## BiAlPt2Zr2 (space group I-42d, No. 122)
HSE06 results
remark: doubtful: it includes the strain energy of another functional's geometry
formation energy per atom: -1.1 eV/atom

## Pd2Ca2TeSeO12 (space group C2, No. 5)
PBEsol results
formation energy per atom: -1.4 eV/atom

## Al8N4AsP3 (space group Cm, No. 8)
PBEsol results
formation energy per atom: -0.8 eV/atom

## Mg3CdZn4O8 (space group C2)
SevenNet-0 (machine-learned potential) results
formation energy per atom: -1.8 eV/atom

## HfBaAs2O8 (space group P-3, No. 147)
r2SCAN results
formation energy per atom: -2.5 eV/atom

## Ga7Te10 (space group R32, No. 155)
rev-vdW-DF2 results
remark: doubtful: it includes the strain energy of another functional's geometry
formation energy per atom: -0.3 eV/atom
measured: formation enthalpy = -958 kJ/mol (relying on a tabulated enthalpy of Ga₂Te₃, at 298 K, by the electromotive force method)

## Sc2AsPO6 (space group R3m, No. 160)
PBEsol results
formation energy per atom: -2.5 eV/atom

## Cu4Au5 (space group I4/mmm, No. 139)
r2SCAN+SOC results
remark: doubtful: it includes the strain energy of another functional's geometry
formation energy per atom: 0.0 eV/atom